At the HSE06+D3(BJ) level, Br substituting for Se (site 5 of 5) in Hf4S2Se5Te (space group Pm) (1 in 10) shows a computed widest DOS gap near the Fermi level EF of 0.529 eV and a computed HOMO-LUMO gap of 0.000 eV.
According to HSE06, Re incorporated on the Mg sublattice in α-Mg2C3 (site fraction 1/16) has a computed widest DOS gap near the Fermi level EF of 0.663 eV, a computed HOMO-LUMO gap of 0.663 eV, a M_tot per cell of 1 μB and a largest local magnetic moment (spin contribution) of 0.398 μB.
At the r²SCAN level, orthorhombic Ca3SiO (space group Imma) shows a computed widest DOS gap near the Fermi level EF of 0.295 eV and a computed HOMO-LUMO gap of 0.295 eV. Experiment gives it a band gap of 0.87 eV (powder, diffuse reflectance).
At the HSE06 level, a neutral vacancy on the Se sublattice (site 2 of 3) in a sheet of Hf2SSe3 (36-atom host supercell) (remark: doubtful: the k-mesh, or the interpolation on it, may be too coarse) shows a computed widest DOS gap near the Fermi level EF of 1.508 eV.